We ran HSE06 hybrid DFT on Ti2Rh in I4/mmm (-2% uniaxial strain along [001]) and found that its volume is 14.9 Å³ per atom. When BaCa3Zn4Ge4 in No. 12 is calculated with HSE06 hybrid DFT, the volume is 23.6 Å³ per atom. We ran DFT (PBEsol) on tetragonal YSi2 (uniaxial [100] strain of -3%) (remark: doubtful) and found that its energy relative to the unstrained cell is 3.169 meV/atom. We ran HSE06 hybrid DFT on SrB2C2 in No. 140 and found that its calculated band gap is 0.86 eV. When BaAg2SiS3Se in No. 8 is calculated with BLYP, the calculated band gap is 0.81 eV. When BaSi in No. 63 is calculated with r2SCAN meta-GGA, the volume is 31.6 Å³ per atom. In the lab, it shows a volume of 30.97 Å³/atom (diffraction). We ran HSE06 hybrid DFT on Cd3S2Se in No. 71 and found that its calculated band gap is 0.70 eV. When AuSO4 in No. 82 is calculated with r2SCAN meta-GGA, the density is 6.060 g/cm³, the mean distance to the nearest neighbour is 1.600 Å, the lattice constant a is 6.003 Å and the mean distance from the Au site to its 4 nearest neighbours is 2.171 Å. When CuGa3As2Te2 in No. 115 (under biaxial strain of -0.5% in the (110) plane) is calculated with r2SCAN meta-GGA, the strain normal to the (110) plane is 0.501 %. When K3InBr4 in No. 139 (under biaxial strain of +3.6% in the (001) plane) is calculated with r2SCAN meta-GGA, the lowest optical phonon at the zone centre (negative if imaginary) is -36.04 cm⁻¹, the mean electronic relative permittivity is 3.032 and the long-wavelength refractive index (mean over directions) is 1.741. When V2Rh3 in No. 71 is calculated with r2SCAN meta-GGA, the longest distance from V to its first shell of neighbours is 2.943 Å. When Ag4Cd2Si2Se7S in No. 6 is calculated with MS-PBEl, the calculated band gap is 0.81 eV. We ran HSE06 hybrid DFT on TlSbF4 in C2 (+2% biaxial strain in the (001) plane) and found that its calculated band gap is 5.44 eV. When CoNiW2P4 in P-3m1 is calculated with rMS-RPBEl, the volume is 13.2 Å³ per atom. When MgYSn2 in P4/mmm is calculated with r2SCAN meta-GGA (remark: without LO-TO splitting), the highest zone-center phonon is 208 cm⁻¹. When Cs2FeCdC6N6 in No. 225 (pressurized to 8 GPa) is calculated with DFT (PBEsol), the volume is 17.0 Å³ per atom. We ran r2SCAN meta-GGA on MgCd4Te5 in No. 44 and found that its volume is 35.0 Å³ per atom. We ran SCAN on Al5AsSb4 in No. 160 (remark: doubtful: it includes the strain energy of another functional's geometry) and found that its formation energy is -0.26 eV per atom. We ran r²SCAN+D4 on Ca2ZnTe3 in No. 164 (remark: without LO-TO splitting) and found that its highest zone-center phonon is 233 cm⁻¹. When MnRuPtAl in No. 216 is calculated with WC, the calculated band gap is 0.00 eV. We ran DFT (PBEsol) on AgInGa4TeS3Se4 in No. 8 (remark: doubtful) and found that its mean electronic relative permittivity is 8.709 and its long-wavelength refractive index (mean over directions) is 2.951. We ran PBE0 on MgAlGaSnAs4 in I-4 and found that its shear modulus (Hill average) is 33.79 GPa, its Young's modulus (Hill average) is 86.16 GPa, its highest zone-centre vibration of the computed cell is 338.8 cm⁻¹, its energy of mixing from MgGa2SnAs4 and MgAl2SnAs4 in the I-42m structure is 1.097 meV/atom, its Poisson's ratio (Hill average) is 0.275 and its longitudinal speed of sound in a polycrystal is 4.941 km/s. When RbCrS2 in No. 160 is calculated with PBEsol0, the elastic constant C44 is 34.17 GPa, the largest spin moment on one atom is 3.017 μB, the Poisson's ratio (Hill average) is 0.246, the longitudinal speed of sound in a polycrystal is 5.352 km/s, the transverse speed of sound in a polycrystal is 3.107 km/s and the elastic Debye temperature is 372.9 K. We ran DFT (PBEsol) on In5B2AsSb6 in No. 160 and found that its formation energy is 0.24 eV per atom.